First-principles data

At the r2SCAN+D3(BJ) level, NbReS2Te2 (space group Pmn2_1, no. 31) ((001)-plane biaxial strain: -1.2%) shows a calculated electronic band gap of 0.00 eV.

According to HSE06@PBE, PbZnNCl (space group P3m1) (+3% biaxial strain in the (0001) plane) has a calculated electronic band gap of 1.95 eV.

According to PBE0@PBE, CdMgO2 (space group P3m1, no. 156) has a calculated electronic band gap of 2.85 eV.

At the PBE level, PbSiGe2 (space group Cm, no. 8) shows a calculated electronic band gap of 0.00 eV.

According to LDA, Si3C2Ge (space group P3m1, no. 156) (P = 20 GPa) has a calculated electronic band gap of 0.00 eV.

At the AM05 level, In2SbAs (space group I-42d, no. 122) shows a calculated electronic band gap of 0.00 eV. In the lab, InAs0.50Sb0.50 (alloy, zinc blende, F-43m) shows a band gap of 0.11 eV (film, 5 K, magneto-infrared transmission).

According to HSE06@PBE, Mg2PBr (space group P3m1, no. 156) ((0001)-plane biaxial strain: -3.6%) has a calculated electronic band gap of 2.31 eV.

According to PBEsol, dirubidium sulfide (Rb2S) (space group Pnma, no. 62) has a calculated electronic band gap of 2.04 eV.

According to LDA, Sn3SiGe5C9 (space group P31m, no. 157) ((0001)-plane biaxial strain: -2%) has a calculated electronic band gap of 1.03 eV.

According to LDA (VWN), SrLaInO4 (space group I4mm, no. 107) has a calculated electronic band gap of 2.74 eV.

At the HSE06 level, a free-standing 2D crystal of yttrium triiodide (YI3) shows a calculated electronic band gap of 4.17 eV.

According to optB88-vdW, W3MoSe4Te4 (space group Pmm2) (-3% uniaxial strain along [001], other dimensions held) has a calculated electronic band gap of 0.66 eV.